VTi2SiC4 (P3m1), -0.5% uniaxial strain along [11-20] by PET-OMat-S (machine-learned potential) -> volume 12 Å³/atom
chalcopyrite AgGaS2 by N12 -> volume 21 Å³/atom; vs experimental value: volume 21.30 Å³/atom (diffraction)